orthorhombic BiGe₂Sb₃Se₈ (space group C222, #21) | DFT (PBEsol) | unit-cell parameter a 8.028 Å | cell length b 11.22 Å | lattice parameter c 8.007 Å | crystallographic density D_x 6.224 g/cc | ⟨d_NN⟩ 2.781 Å
orthorhombic CaSiSr (space group Pnma, #62) | DFT (PBEsol) | volume per atom 29.3 Å3/atom; vs lab value: volume = 30.63 Å³/atom (diffraction)
monoclinic Hf₂N₅Ti₂Zr (space group Cm, #8), -2.4% biaxial strain in the (010) plane | PET-OMat-S (machine-learned potential) | volume per atom 10.7 Å3/atom
rhombohedral Cl₆Cs₂InLi (space group R3̄m, #166) | DFT (r2SCAN) | calculated smallest direct gap 3.984 eV
tetragonal C₂HfNb (space group P4/mmm, #123), +1.6% biaxial strain in the (100) plane, other dimensions held | WC | density of states within about 0.2 eV of the Fermi energy 0.317 states/eV per atom | Fermi velocity averaged over the Fermi surface 6.796 10⁵ m/s
cubic aluminum arsenide (space group F4̄3m, #216), on the lattice of AlP | DFT (PBE) | hole effective mass m_h* harmonically averaged over directions 0.276 m₀
Zn3As2 (space group Pn-3m) | DFT (PBEsol) | volume per atom 19.9 Å3/atom; vs lab value: volume = 19.61 Å³/atom (diffraction)
Ca2PtZn (space group Amm2), +0.8% uniaxial strain along [010] | DFT (PBE) | calculated band gap 0.00 eV
Pb2MgSn2Te5 (space group P4mm) | DFT (PBEsol) | volume per atom 30.5 Å3/atom
δ-iron(II) selenide | DFT (PBE) (remark: doubtful) | ρ_0λ within the basal plane 11.59 10⁻¹⁶ Ω m²
rhombohedral Ni₂P₂S₃Se₃ (space group R3, #146) | DFT (r2SCAN) (remark: doubtful: it includes the strain energy of another functional's geometry) | E_f -0.34 eV per atom
rhombohedral sodium indate (space group R3̄m, #166), -1% uniaxial strain along [11-20] | LAK | calculated band gap 2.88 eV; vs lab value: unstrained NaInO2 (R-3m): band gap = 3.9 eV (powder)
stannite-type CFTSe, +1.5% biaxial strain in the (001) plane | DFT (LDA) | magnetization M 0.00 μB per atom
hexagonal Co₆MgP₄ (space group P6̄m2, #187) | DFT (PBE) | E_f -0.65 eV per atom
trigonal C₃Ge₃Si₅Sn (space group P3m1, #156) | DFT (PBEsol) | calculated band gap 0.00 eV
monoclinic La₃O₁₀Re₂ (space group C2/m, #12) | DFT (PBE) (remark: doubtful: the average over energy may be far from the value at the Fermi level itself, and can even change the other way) | density of states within about 0.4 eV of the Fermi energy 0.183 states/eV per atom
monoclinic In₃O₆Sc (space group Cm, #8) | DFT (PBEsol) | E_f -2.09 eV per atom
half-Heusler CoNbSb | DFT (r2SCAN) | Fermi velocity averaged over the Fermi surface 2.220 10⁵ m/s
Pd4Au3Ag2In3 (space group P-3m1) | DFT (r2SCAN) | unit-cell parameter a 4.598 Å | lattice parameter c 11.34 Å | crystallographic density D_x 12.61 g/cc | ⟨d_NN⟩ 2.770 Å | smallest first-neighbour distance of gold 2.771 Å | longest Au bond length in the first coordination shell 3.268 Å
hcp ruthenium metal (space group P6₃/mmc, #194) | CHGNet 0.3.0 (machine-learned potential) | volume per atom 14.0 Å3/atom; vs lab value: volume = 13.57 Å³/atom (diffraction)
BaCaTi2O6 (space group Cmcm) | DFT (PBE) | calculated band gap 1.90 eV
tetragonal Eu₂STe (space group P4/mmm, #123) | DFT (PBE) | volume per atom 30.1 Å3/atom
Pb2HfTiO6 (space group R3m), +1.5% biaxial strain in the (11-20) plane | DFT (PBEsol) | hole effective mass m_h* harmonically averaged over directions 0.617 m₀ | strain energy per atom 3.885 meV atom⁻¹ | mean biaxial stress (tension positive) 3.308 GPa
PbGa2O4 (space group Cc), +0.75% biaxial strain in the (001) plane | DFT (PBE) (remark: doubtful) | hole effective mass m_h* harmonically averaged over directions 2.696 m₀
rhombohedral Pb₅S₃Te₂ (space group R3̄m, #166), +1.6% biaxial strain in the (0001) plane | MACE-MPA-0 (machine-learned potential) | volume per atom 30.8 Å3/atom
orthorhombic bromine trifluoride (space group Cmc2₁, #36), +1% biaxial strain in the (001) plane | r2SCAN+D3(BJ) | electron effective mass m* 1.50 m₀
Pb2ZrSnO6 (space group P4mm), -1% biaxial strain in the (110) plane | PET-MAD-S 1.6 (machine-learned potential) | strain energy per atom 2.412 meV atom⁻¹ | mean biaxial stress (tension positive) -2.785 GPa
tetragonal Br₂CaH₂K₂ (space group P4/mmm, #123) | PBE+D3 | hole effective mass m_h* harmonically averaged over directions 2.301 m₀
tetragonal N₅NbTi₄ (space group I4/m, #87) | DFT (PBE) | volume per atom 9.8 Å3/atom
orthorhombic Hf₃Si₄Zr (space group Cmc2₁, #36), Cmc21 order with 40% unlike pairs | MACE-MPA-0 (machine-learned potential) | volume per atom 17.2 Å3/atom
MoS₄W, 2D sheet, +6% uniaxial strain in its plane, at right angles to a shortest lattice vector, other dimensions held | Stillinger-Weber (force field) | strain energy per atom 33.33 meV atom⁻¹ | uniaxial membrane stress (negative in compression) 5.973 N/m
orthorhombic C₂Ge₂Si₃Sn (space group Pmm2, #25), -1.5% uniaxial strain along [010] | TPSS | density of states within about 0.2 eV of the Fermi energy 0.231 states/eV per atom